The (150) surface of BaAu [Cmcm] was studied in r²SCAN, where its surface energy equals 0.49 J/m2.
Within r2SCANh, monoclinic ordered ZnI2.5Cl0.5 [C2] (remark: without LO-TO splitting) is found to have a highest zone-center phonon frequency of 271 cm-1.
orthorhombic Zn3TiSn2N6 [Pmc21] was studied in r²SCAN, where its density equals 6.06 g/cm³, its energy above competing phases equals 11 meV/atom and its cohesive energy equals 4.10 eV/atom.
Within r²SCAN, tetragonal TlBO2 [P41] is found to have a shear modulus of 14 GPa and a Young's modulus of 34 GPa.
Within GGA-PBEsol, rhombohedral NbRu3RhGa3 [R-3m] is found to have a shear modulus of 95 GPa and a Young's modulus of 252 GPa.
Within r²SCAN, a (0 0 1) slab of tetragonal BaNi2P8 [I4/mmm] (spin polarisation off) (remark: perhaps lowered by a distortion) is found to have a surface energy of 0.37 J/m2.
Within GGA-PBEsol, CaTiTaVCo2RuSb4 [R3m] is found to have a volume of 19.4 Å³/atom.
hexagonal ZnTe [P63mc] was studied in HSEsol (remark: without LO-TO splitting), where its highest zone-center phonon frequency equals 184 cm-1. In experiments on ZnTe (F-43m), the highest zone-centre phonon is 176.8 cm⁻¹ (inelastic neutron scattering at room temperature).
cubic LiPd2Sn [Fm-3m] was studied in r²SCAN, where its volume equals 15.6 Å³/atom. In experiments on it, the volume is 15.36 Å³/atom (diffraction).
Within r2SCAN+rVV10, hexagonal GaAlSi2As2 [P63mc] is found to have a hole mass in the heaviest direction of 0.67 mₑ, a holes' distance to the next band at their edge of 0.00 eV, a holes' least distance to the next band, among the states near their edge of 0.00 eV and a distance from the holes' edge to the other spin's of 0.00 eV.
Within MPB, on r2SCAN with the gap of HSE06, wolframite-type ScTaO4 is found to have a shortest wavelength at which a waveguide's dispersion is anomalous of 565 nm.
monoclinic Mg2Ge5N8 [P21/m] was studied in r²SCAN, where its volume equals 11.9 Å³/atom.
TiMoRe2 [I4/mmm] was studied in r²SCAN, where its ratio of the second-greatest to the greatest of the three principal plasma energies equals 1, its share of sunlight that a flat surface absorbs equals 36 %, its transmittance of daylight through a film 10 nm thick equals 15 %, its plasmonic quality −ε1/ε2 at 633 nm equals 0.00, its reflectance at 633 nm equals 60 % and its contrast of the reflectance between polarisations at 633 nm equals 0 points.
Within r2SCAN's bands fitted to HSE06's (with spin-orbit coupling), orthorhombic Hf2ZrN4 [Cmcm] is found to have a band gap of the bands used, in HSE06 with spin-orbit coupling of 0.74 eV.
rhombohedral Ba3Tm4O9 [R32] was studied in HSE (remark: 4f levels left out), where its calculated band gap equals 4.86 eV.
triclinic Y4CoSc3W4O24 [P1] was studied in r2SCAN+rVV10, where its density equals 6.56 g/cm³, its energy above competing phases equals 3 meV/atom and its cohesive energy equals 6.94 eV/atom.
Within HSE06 with spin-orbit coupling where it matters, at 300 K, NaLiCa4Sb2O2 [Pmm2] is found to have a density-of-states mass of the holes in HSE06 of 0.80 mₑ and a density-of-states mass of the electrons in HSE06 of 0.56 mₑ.
Within r2SCAN+rVV10, cubic ZrCoRuIn [F-43m] is found to have a largest atomic moment of 1.09 μB, a magnetisation of 0.00 T, a size of the spin polarisation at Fermi level of 0.00 % and a lead of parallel spins over the best other order of -36 meV per magnetic atom.
Within r²SCAN, cubic V3RhN [Pm-3m] is found to have a density of 7.55 g/cm³, an energy above competing phases of 78 meV/atom, a cohesive energy of 5.60 eV/atom and a states at Fermi level of 0.66 per eV per atom.
Within r2SCAN+rVV10, the (133) surface of BaAg2P4 [Fddd] is found to have a work function of 3.92 eV.
Mg3NiO4 [I4/mmm] was studied in r2SCAN+U+rVV10, where its largest atomic moment equals 1.65 μB, its magnetisation equals 0.00 T and its lead of parallel spins over the best other order equals -118 meV per magnetic atom.
Cs2NpO4 [I4/mmm] was studied in r2SCAN+U, where its bulk modulus equals 45 GPa.
monoclinic BaLaTaVO6 [Pc] (temperature: 300) was studied in Boltzmann equation in PET-OMat, on a structure that the potential relaxed and DFT didn't, where its mean lattice thermal conductivity at 300 K by the Boltzmann equation in a learned potential equals 2.15 W/(m K), its lattice thermal conductivity in its best direction at 300 K by the Boltzmann equation in a learned potential equals 2.27 W/(m K), its lattice thermal conductivity in its worst direction at 300 K by the Boltzmann equation in a learned potential equals 1.99 W/(m K), its ratio of the best direction's lattice thermal conductivity to the worst's at 300 K by the Boltzmann equation in a learned potential equals 1.14, its mean lattice thermal conductivity with one isotope of each element at 300 K by the Boltzmann equation in a learned potential equals 2.15 W/(m K) and its mean width of the phonons, as a share of their frequency, at 300 K by the Boltzmann equation in a learned potential equals 3.62 %.
Within derived from HSE06 and from r2SCAN's bands fitted to HSE06's (with spin-orbit coupling), tetragonal GaAsO4 [I41md] (temperature: 300, bands: hse06, carriers: electrons, doping: 19) is found to have a calculated band gap with spin-orbit coupling of 2.39 eV.
orthorhombic CaTiO3 [Pnma] was studied in r²SCAN, where its density equals 4.05 g/cm³, its energy above competing phases equals -32 meV/atom and its cohesive energy equals 6.51 eV/atom. As measured, CaTiO3 (Pnma) has a density of 3.98 g/cm³ (perovskite).
triclinic K2Na9LiAl2As6 [P1] was studied in r²SCAN, where its volume equals 23.9 Å³/atom.
Within r²SCAN, AlGe2Si2As [Imm2] is found to have a shear modulus of 56 GPa and a Young's modulus of 136 GPa.
Within phonons alone in r2SCAN, at 300 K, Sc7TiN8 [Fm-3m] (spin-orbit: if heavy) is found to have a phonon-limited resistivity at 300 K of 20.41 μΩ cm and a mean free path of electrons at 300 K in r2SCAN, with any correction for spin-orbit coupling of 13.1 nm.
trigonal GeNbSbO6 [P3] was studied in r2SCAN+rVV10 with the gap of HSE06, with independent particles, where its film's extinction coefficient k at 193 nm equals 1.37 and its film's refractive index n at 193 nm equals 2.35.
Within r2SCAN+U, triclinic WO3 [P-1] is found to have a density of 7.22 g/cm³ and an energy above competing phases of -57 meV/atom. In the lab, it shows a density of 7.16 g/cm³ (triclinic).
Within r2SCAN+U, BaCu2O2 [I41/amd] is found to have a net magnetic moment of 0.00 μB/atom.
Hf2ZrO6 [I4/m] was studied in r2SCAN0, where its calculated least direct gap equals 7.39 eV, its density equals 6.35 g/cm³ and its energy above competing phases equals 154 meV/atom.